DFT results

At the PET-MAD-S 1.6 (machine-learned potential) level, monoclinic Ge2BiSbTe5 [Cm, monoclinic] (-0.8% biaxial strain in the (001) plane) shows an energy relative to the unstrained cell of 1.085 meV/atom and a mean in-plane stress, positive in tension of -0.656 GPa.
At the SevenNet-0 (machine-learned potential) level, Sr2HfNbO6 [P4/mmm] (remark: without LO-TO splitting) shows a top optical phonon of 679 cm-1.
At the SCAN level, monoclinic Tl2N2O3S3 [Pm, monoclinic] (remark: doubtful: it includes the strain energy of another functional's geometry) shows an energy of formation of -0.10 eV/atom.
At the HSE06@PBE level, orthorhombic AlB3N4 [Imm2, orthorhombic] (at 1.5 GPa) shows a computed smallest direct gap of 4.615 eV.
According to RPBE, TiRuO3 [Cc] has a computed smallest direct gap of 0.889 eV.
At the DFT (PBE) level, PdTe2 [P-3m1] (+1% biaxial strain in the (0001) plane) (remark: without LO-TO splitting) shows a top optical phonon of 170 cm-1.
At the SevenNet-l3i5 (machine-learned potential) level, c-BP (remark: doubtful: it includes the strain energy of another functional's geometry) shows an energy of formation of -0.42 eV/atom. In experiments on BP (F-43m), the formation enthalpy is -115 kJ/mol (give or take 0.024, from β-rhombohedral boron and white phosphorus, at 298 K, by fluorine combustion calorimetry).
According to DFT (PBEsol), rhombohedral ordered AlAs0.5Sb0.5 [R3m, rhombohedral] has an elastic constant C13 of 33.31 GPa, an elastic constant C33 of 120.2 GPa and an elastic constant C44 of 28.58 GPa.
According to revPBE, hexagonal diamond Si [P63/mmc, hexagonal] has a volume of 20.9 Å³/atom. In the lab, Si (Fd-3m) shows a volume of 20.02 Å³/atom (300 K, diffraction).
At the DFT (PBEsol) level, hcp Mg [P63/mmc] shows a density of states within about 0.2 eV of the Fermi level of 0.376 states/eV per atom, a mean Fermi velocity of 9.939 10⁵ m/s, a shear modulus (Hill average) of 20.05 GPa, a Young's modulus (Hill average) of 51.16 GPa, an elastic constant C11 of 65.68 GPa and an elastic constant C12 of 27.29 GPa. In the lab, it shows a shear modulus of 17.3 GPa (hcp, polycrystal), a Young's modulus of 44.8 GPa (cast), a C11 of 59.4 GPa (single crystal, 298 K) and a C12 of 26 GPa (hcp, 298 K).
According to non-SCC DFTB (tight binding), beta-tridymite SiO2 [P63/mmc] (+0.8% uniaxial strain along [0001]) has a volume of 16.3 Å³/atom. In experiments on unstrained SiO2 (P63/mmc), the volume is 15.23 Å³/atom (diffraction).
At the DFT (r2SCAN) level, tetragonal Ba2TiSnO6 [P4/mmm, tetragonal] (remark: doubtful: it includes the strain energy of another functional's geometry) shows an energy of formation of -2.98 eV/atom.